Computed values

Pb2Te5 (space group C2/m, No. 12)
functional: r²SCAN
volume per atom: 38.4 Å3/atom

YGa (space group Cmcm)
functional: GGA-PBEsol
volume per atom: 23.2 Å3/atom
measured: volume 23.79 Å³/atom (diffraction)

Hf2TaSe3Te3 (space group P3m1), -1.5% biaxial strain in the (0001) plane
functional: HSE06+D3(BJ)
calculated E_gap: 0.00 eV

Bi2In2SO5 (space group P1, No. 1)
functional: GW (G0W0 from r2SCAN)
calculated E_gap: 2.32 eV

Sr3LaFe4C4 (space group I4mm)
functional: HSE
calculated E_gap: 0.00 eV

SrAlGaB2O7 (space group R3, No. 146), +3% biaxial strain in the (0001) plane, other dimensions held
functional: HSE
calculated Eg (direct): 5.883 eV
ΔE vs. the undeformed cell: 18.46 meV/atom
average in-plane stress (tensile positive): 6.524 GPa

BiInS3 (space group R-3)
functional: GGA-PBEsol
effective mass of electrons: 0.26 m₀

Na2CdPbO4 (space group I-42m)
functional: SevenNet-0 (machine-learned potential)
lowest optical phonon frequency at Γ (imaginary shown as negative): 71.16 cm^-1